Simulation summary

When the rutile modification of TiO2 ((001) film at -2% biaxial strain, space group P42/mnm, the ideal rutile cell's axes a ≤ b) is calculated with PBEsol (remark: not checked against measurements), the lattice constant a is 4.501 Å, the lattice constant b is 4.501 Å, the lattice constant c is 2.980 Å and the volume per formula unit is 30.19 Å³.
When B3-type AlN with Sb at 25% cation-site occupancy (stress-free, one quasi-random Al36Sb12N48 cell) is calculated with r2SCAN+rVV10 (remark: not checked against measurements), the lattice constant a is 4.559 Å.
When Li2RhGa (F-43m) is measured, a = 6.032 Å (diffraction). We ran PBEsol on Li2RhGa (space group F-43m) and found that its lattice constant a is 5.9153 Å.
When Hf0.5Zr0.5O2 (Pca2₁) doped with Ce at 6.25% of the cation sublattice ((111) film at -1% biaxial strain, one quasi-random Hf15Zr15Ce2O64 cell) is calculated with LDA (remark: not checked against measurements), the lattice constant a is 5.186 Å, the lattice constant b is 5.013 Å and the lattice constant c is 5.032 Å.
When Sc-substituted wurtzite AlN (8.33% cation-site substitution) ((0001) film at +1% biaxial strain, one quasi-random Al44Sc4N48 cell) is calculated with r2SCAN (remark: not checked against measurements), the lattice constant a is 3.177 Å and the lattice constant c is 4.959 Å.
We ran PBEsol on cubic ScNi2In (space group Fm-3m) and found that its lattice constant a is 6.1838 Å.
When planar-constrained hexagonal h-AlN with 16.7% of the cations replaced by Zn and 16.7% by Zr (stress-free, one quasi-random Al32Zn8Zr8N48 cell) is calculated with LDA (remark: not checked against measurements), the lattice constant a is 3.369 Å and the lattice constant c is 4.314 Å.
We ran r2SCAN on Mg/Hf co-substituted wurtzite AlN with cation-site fractions of 4.17% Mg and 4.17% Hf (stress-free, one quasi-random Al44Mg2Hf2N48 cell) (remark: not checked against measurements) and found that its lattice constant a is 3.139 Å and its lattice constant c is 4.998 Å.
When aluminum-doped TiO2 anatase (2 Al in place of titanium and 1 vacant oxygen site in 8 formula units) (lowest arrangement found, (101) film at -2% biaxial strain, space group P1, the ideal anatase cell's axes) is calculated with LDA (remark: not checked against measurements; the anatase cell is partly reconstructed; functionals give different space groups; for one orientation of the dopants), the lattice constant a is 3.396 Å, the lattice constant b is 3.506 Å, the lattice constant c is 10.367 Å, the volume per formula unit is 30.01 Å³ and the largest deviation of a cell angle from 90° is 13.2 degrees.
We ran LDA on Mg-substituted rutile TiO2 (8-f.u. supercell, 1 Mg_Ti, 1 oxygen vacancy) (lowest arrangement found, (001) film at -2% biaxial strain, space group Cm, the ideal rutile cell's axes a ≤ b) (remark: not checked against measurements) and found that its lattice constant a is 4.474 Å, its lattice constant b is 4.474 Å, its lattice constant c is 2.995 Å, its volume per formula unit is 29.97 Å³ and its largest deviation of a cell angle from 90° is 1.5 degrees.
When Zn/Zr co-substituted wurtzite GaN with cation-site fractions of 8.33% Zn and 8.33% Zr ((0001) film at 0% biaxial strain, one quasi-random Ga40Zn4Zr4N48 cell) is calculated with PBEsol (remark: not checked against measurements), the lattice constant a is 3.227 Å and the lattice constant c is 5.202 Å.
We ran r2SCAN+rVV10 on Ca-substituted wurtzite Zn0.67Mg0.33O (4.17% cation-site substitution) (stress-free, one quasi-random Zn30Mg16Ca2O48 cell) (remark: not checked against measurements) and found that its lattice constant a is 3.264 Å and its lattice constant c is 5.159 Å.
We ran LDA on B-substituted wurtzite GaN (25% cation-site substitution) (stress-free, one quasi-random Ga36B12N48 cell) (remark: not checked against measurements) and found that its lattice constant a is 2.995 Å and its lattice constant c is 4.926 Å.
We ran r2SCAN+rVV10 on rutile TiO2 with 2 Ga for Ti and 1 O vacancy in 24 formula units (lowest arrangement found, stress-free, space group Amm2, the ideal rutile cell's axes a ≤ b) (remark: not checked against measurements) and found that its lattice constant a is 4.582 Å, its lattice constant b is 4.582 Å, its lattice constant c is 2.956 Å, its volume per formula unit is 31.02 Å³ and its largest deviation of a cell angle from 90° is 0.6 degrees.
When (Ti, C)-codoped Al0.67Sc0.33N in the layered hexagonal structure (buckling fixed at zero, 2.08% cation and 2.08% anion substitution, respectively) (stress-free, one quasi-random Al31Sc16TiCN47 cell) is calculated with PBEsol (remark: not checked against measurements), the lattice constant a is 3.440 Å and the lattice constant c is 4.275 Å.
We ran HSE06 on Y/F co-substituted polar orthorhombic ZrO2, Y at 3.12% of the cation sublattice and F at 1.56% of the anion sublattice (stress-free, one quasi-random Zr31YO63F cell) (remark: not checked against measurements) and found that its lattice constant a is 5.276 Å, its lattice constant b is 5.066 Å and its lattice constant c is 5.096 Å.
Measurements on MoPt2 (Immm) find a = 2.765, b = 3.938, c = 8.296 Å (diffraction, on the paper's own axes). We ran RPBE on orthorhombic MoPt2 (space group Immm) (remark: the lattice has imaginary phonons at 295 K in one or more functionals) and found that its lattice constant a is 2.794 Å, its lattice constant b is 3.9914 Å and its lattice constant c is 8.4025 Å.
When layered hexagonal (held flat) GaN with La on 16.7% of the cation sites (clamped to the wurtzite phase's (0001) plane at -1% biaxial strain, one quasi-random Ga40La8N48 cell) is calculated with r2SCAN+rVV10 (remark: not checked against measurements), the lattice constant a is 3.280 Å and the lattice constant c is 5.698 Å.
We ran LDA on Gd-substituted wurtzite Al0.67Sc0.33N (12.5% cation-site substitution) (stress-free, one quasi-random Al26Sc16Gd6N48 cell) (remark: not checked against measurements) and found that its lattice constant a is 3.348 Å and its lattice constant c is 4.950 Å.
We ran LDA on Pca2₁ ZrO2 with 3.12% Sr on cation sites, compensated by vacancies on 1.56% of O sites ((111) film at +3% biaxial strain, one quasi-random Zr31SrO63 cell) (remark: not checked against measurements) and found that its lattice constant a is 5.268 Å, its lattice constant b is 5.087 Å and its lattice constant c is 5.098 Å.
We ran LDA on Pca2₁ HfO2 with In on 12.5% and Ta on 12.5% of the cation sites (stress-free, one quasi-random Hf24In4Ta4O64 cell) (remark: not checked against measurements) and found that its lattice constant a is 5.185 Å, its lattice constant b is 4.970 Å and its lattice constant c is 5.003 Å.
We ran r2SCAN+rVV10 on layered hexagonal AlN doped with 16.7 cat% In, held flat (clamped to the wurtzite phase's (0001) plane at -2% biaxial strain, one quasi-random Al40In8N48 cell) (remark: not checked against measurements) and found that its lattice constant a is 3.109 Å and its lattice constant c is 4.918 Å.
We ran LDA on rutile TiO2 with 1 Sn for Ti in 8 formula units ((110) film at +2% biaxial strain, space group Cm, the ideal rutile cell's axes a ≤ b) (remark: not checked against measurements) and found that its lattice constant a is 4.599 Å, its lattice constant b is 4.599 Å, its lattice constant c is 3.012 Å, its volume per formula unit is 31.83 Å³ and its largest deviation of a cell angle from 90° is 1.8 degrees.
We ran r2SCAN+rVV10 on a rutile (TiO2)_16 cell with Sc occupying 3 of the Ti sites and 1 of the interstitial sites (lowest arrangement found, stress-free, space group P1, the ideal rutile cell's axes a ≤ b) (remark: not checked against measurements; the rutile cell can't hold a distortion that may lower it) and found that its lattice constant a is 4.694 Å, its lattice constant b is 4.803 Å, its lattice constant c is 2.977 Å, its volume per formula unit is 33.52 Å³ and its largest deviation of a cell angle from 90° is 2.7 degrees.
We ran PBEsol on Al-substituted rutile TiO2 (16-f.u. supercell, 2 Al_Ti, 1 oxygen vacancy) (lowest arrangement found, (001) film at +2% biaxial strain, space group Cm, the ideal rutile cell's axes a ≤ b) (remark: not checked against measurements; the rutile cell can't hold a distortion that may lower it) and found that its lattice constant a is 4.672 Å, its lattice constant b is 4.672 Å, its lattice constant c is 2.901 Å, its volume per formula unit is 31.65 Å³ and its largest deviation of a cell angle from 90° is 1.1 degrees.
We ran r2SCAN+rVV10 on planar-constrained hexagonal h-GaN with 8.33% of the cations replaced by Ca and 4.17% by Ta (stress-free, one quasi-random Ga42Ca4Ta2N48 cell) (remark: not checked against measurements) and found that its lattice constant a is 3.375 Å and its lattice constant c is 4.674 Å.
We ran HSE06 on wurtzite Al0.67Sc0.33N with substitutional Be on 6.25% of cations, charge-compensated by N vacancies on 2.08% of the N sublattice (stress-free, one quasi-random Al29Sc16Be3N47 cell) (remark: not checked against measurements) and found that its lattice constant a is 3.256 Å and its lattice constant c is 4.980 Å.
We ran PBEsol on Y-substituted wurtzite GaN (16.7% cation-site substitution) (stress-free, one quasi-random Ga40Y8N48 cell) (remark: not checked against measurements) and found that its lattice constant a is 3.287 Å and its lattice constant c is 5.250 Å.
When Y,Ti-codoped polar orthorhombic (Pca2_1) Hf0.5Zr0.5O2 with Y on 6.25% and Ti on 3.12% of the cation sites and compensating vacancies on 1.56% of the O sites (stress-free, one quasi-random Zr15Hf14Y2TiO63 cell) is calculated with r2SCAN+rVV10 (remark: not checked against measurements), the lattice constant a is 5.247 Å, the lattice constant b is 5.062 Å and the lattice constant c is 5.088 Å.
When Si-substituted wurtzite Al0.75Sc0.25N (cation-site fraction 6.25%) with compensating cation vacancies (cation-site fraction 2.08%) ((0001) film at +1% biaxial strain, one quasi-random Al32Sc12Si3N48 cell) is calculated with LDA (remark: not checked against measurements), the lattice constant a is 3.226 Å and the lattice constant c is 4.881 Å.
When a rutile TiO2/ZrO2 (100) superlattice (1 and 1 cation planes in turn, stress-free, space group Cmc21, the ideal rutile cell's axes) is calculated with LDA (remark: not checked against measurements), the lattice constant a is 4.681 Å, the lattice constant b is 4.681 Å, the lattice constant c is 3.119 Å, the volume per formula unit is 34.16 Å³ and the largest deviation of a cell angle from 90° is 1.4 degrees.
When rutile TiO2 with 4 In for Ti and 4 Sb for Ti in 8 formula units (lowest arrangement found, stress-free, space group P-421m, the ideal rutile cell's axes a ≤ b) is calculated with PBEsol (remark: not checked against measurements), the lattice constant a is 4.774 Å, the lattice constant b is 4.774 Å, the lattice constant c is 3.240 Å and the volume per formula unit is 36.93 Å³.